Simulation summary

Tl3Pu2ZrTe6 in #12 by r2SCAN+rVV10 => volume per atom 33.9 A^3/atom
Sr2Zn3 in #71 by r2SCAN meta-GGA => volume per atom 26.3 A^3/atom
CaAl2SiN4 in #31 by r2SCAN meta-GGA => volume per atom 11.4 A^3/atom
C12H10Co2O11S2 in #15 by r2SCAN+rVV10 => volume per atom 10.2 A^3/atom [measured: volume = 10.50 Å³/atom (173 K, diffraction)]
CaMg4Rh2 in #136 by r2SCAN meta-GGA => volume per atom 20.1 A^3/atom
La2Pt4AgAs3 in P-4m2 by r2SCAN meta-GGA => volume per atom 20.0 A^3/atom
C6H16Cl6N4O4Re in P-1 by r2SCAN+rVV10 => volume per atom 11.4 A^3/atom [measured: volume = 11.73 Å³/atom (100 K, diffraction)]
Ca2RhIrSn4 in #38 by r2SCAN meta-GGA => volume per atom 22.2 A^3/atom
La7PdBr12 in #148 by r2SCAN+rVV10 => volume per atom 34.6 A^3/atom
Mg2Zr in #12 by r2SCAN meta-GGA => volume per atom 22.4 A^3/atom
manganese pyrovanadate in #14 by r2SCAN+U => volume per atom 12.7 A^3/atom [measured: Mn2V2O7 (C2/m): volume = 12.85 Å³/atom (diffraction)]
Mn2Ta2O7 in C2/m by r2SCAN+U => volume per atom 14.3 A^3/atom
Zr3Co in #63 by r2SCAN meta-GGA => volume per atom 19.9 A^3/atom [measured: volume = 19.83 Å³/atom (diffraction)]
La4SnTeSe2 in Imma by r2SCAN+rVV10 => volume per atom 31.4 A^3/atom
SrIr2Ga9 in #191 by r2SCAN meta-GGA => volume per atom 18.7 A^3/atom
DyH2I in R-3m by r2SCAN+rVV10 => volume per atom 17.5 A^3/atom